At the HSE06 hybrid DFT level, antiperovskite Mg3NAs (under 5 GPa pressure) shows a mean atomic volume of 14.1 A^3/atom.
At the mBEEF level, Be2CdZn2S5 [#160] (under 4 GPa pressure) (remark: doubtful: the cell isn't fully relaxed) shows a mean atomic volume of 17.8 A^3/atom.
At the r2SCAN+D3(BJ)-ATM level, KB2NbO6 [#148] shows a mean atomic volume of 12.3 A^3/atom.
At the GFN1-xTB (tight binding) level, ordered Ge0.5Si4.5C [#25] ([100] axis strained uniaxially by +1.6%) shows a mean atomic volume of 18.1 A^3/atom.
According to r2SCAN meta-GGA, MnGa4 [#229] (ε_biax = +1% in the (111) plane) has a mean atomic volume of 17.6 A^3/atom.
According to MACE-MPA-0 (machine-learned potential), BeZnTe2 [R3m] has a mean atomic volume of 26.3 A^3/atom.
At the DFT-LDA level, Hf2GaO [R3m] shows a mean atomic volume of 14.6 A^3/atom.
When Ag (Fm-3m) is measured, the volume is 16.87 Å³/atom (diffraction). According to DFT-LDA, fcc Ag has a mean atomic volume of 16.1 A^3/atom.
At the optB88-vdW level, InAl5P4As2 [#156] shows a mean atomic volume of 22.6 A^3/atom.
At the TM level, ordered BeSe0.25S0.75 [#38] shows a mean atomic volume of 15.5 A^3/atom.
According to DFT (PBEsol), NbNi4Ga [C2/m] (+2% biaxial strain in the (010) plane) has a mean atomic volume of 12.2 A^3/atom.
According to MACE-MPA-0 (machine-learned potential), LuSb2O4Cl [P4/mmm] (+0.8% biaxial strain in the (100) plane) has a mean atomic volume of 15.4 A^3/atom.
Experiment gives unstrained GaSe (P63/mmc) a volume of 24.13 Å³/atom (diffraction). According to r2SCAN+D3(BJ), beta-GaSe [#194] ([1-100] axis strained uniaxially by +1.5%) has a mean atomic volume of 24.8 A^3/atom.
According to SevenNet-0 (machine-learned potential), Y4Ga2Al [#166] has a mean atomic volume of 26.4 A^3/atom.
At the DFT (PBEsol) level, CuGaW2O6 [R3] shows a mean atomic volume of 10.4 A^3/atom.
At the r2SCAN+rVV10 level, InGaYP3 [#186] shows a mean atomic volume of 25.5 A^3/atom.
According to PET-OMAD-S (machine-learned potential), Mg2Be2SSe3 [P3m1] has a mean atomic volume of 20.5 A^3/atom.
At the r2SCAN meta-GGA level, Ti3MoN4 [#187] shows a mean atomic volume of 9.7 A^3/atom.
At the PET-OMat-S (machine-learned potential) level, Mo2WRu3Ni6 [#12] shows a mean atomic volume of 12.7 A^3/atom.
In the lab, CdS (F-43m) shows a volume of 24.81 Å³/atom (diffraction). At the DFT-LDA level, zinc-blende CdS [#216] shows a mean atomic volume of 24.4 A^3/atom.
As measured, unstrained GaN (P63mc) has a volume of 11.52 Å³/atom (diffraction). At the DFT (PBEsol) level, rock-salt GaN (ε_biax = -1% in the (111) plane) shows a mean atomic volume of 9.3 A^3/atom.
According to PET-OMAD-S (machine-learned potential), BaSrPb4Te6 [C2/m] has a mean atomic volume of 35.5 A^3/atom.
According to r2SCAN meta-GGA, ZrRu2Si [#225] has a mean atomic volume of 14.8 A^3/atom.
According to DFT-LDA, ordered Sc0.25In0.25Al0.5N [#166] (ε_biax = -3.6% in the (0001) plane) has a mean atomic volume of 9.3 A^3/atom.